{"compound": "Ca2La2NiO6(O2)", "space_group": "P21/c", "method": "HSE06 hybrid DFT", "calculated band-gap energy [eV]": 2.76}
{"compound": "NaHfO(AsO4)", "space_group": "Pna21", "method": "r2SCAN meta-GGA", "G [GPa]": 40, "elastic modulus [GPa]": 88}
{"compound": "AlGeSe", "space_group": "R-3m", "method": "DD-r2SCANH with spin-orbit coupling", "calculated band-gap energy [eV]": 1.47}
{"compound": "KCu3S2", "space_group": "P-3m1", "method": "r2SCAN meta-GGA", "G [GPa]": 12, "elastic modulus [GPa]": 30}
{"compound": "Zr2Sc2BaC3", "space_group": "P21/m", "method": "r2SCAN meta-GGA", "G [GPa]": 25, "elastic modulus [GPa]": 63}
{"compound": "MAB phase manganese aluminum boride", "system": "elements: metals", "method": "r2SCAN meta-GGA", "energy cost of the most favourable interchange of two atoms of different species [eV]": 1.81}
{"compound": "ZrS2 (zirconium disulfide)", "space_group": "P21/m", "method": "r2SCAN+rVV10", "volume per atom [Å3/atom]": 19.7}
{"compound": "Pt5Cu2Si", "space_group": "Pbam", "method": "r2SCAN meta-GGA", "ΔH_f [eV per atom]": -0.37}
{"compound": "Gd4TiO4Se4", "space_group": "C2/m", "method": "HSE06 hybrid DFT", "calculated band-gap energy [eV]": 1.31, "experiment": "band gap = 0.38 eV (polycrystal, transport gap)"}
{"compound": "wurtzite aluminum arsenide", "method": "HSE06+D3", "volume per atom [Å3/atom]": 22.1, "experiment": "AlAs (F-43m): volume = 22.67 Å³/atom (diffraction)"}
{"compound": "Ni20Sn2GeB6", "space_group": "Fm-3m", "system": "interstitial N", "method": "r2SCAN meta-GGA", "E_bind (single N interstitial) [eV]": -1.70, "lattice volume expansion due to a single nitrogen interstitial [Å3]": 9.1, "difference in total cell magnetic moment (with minus without one interstitial N atom) [μB]": 0.00}
{"compound": "PtZrGe", "space_group": "Pnma", "method": "r2SCAN meta-GGA", "volume per atom [Å3/atom]": 17.1, "experiment": "volume = 16.91 Å³/atom (295 K, diffraction)"}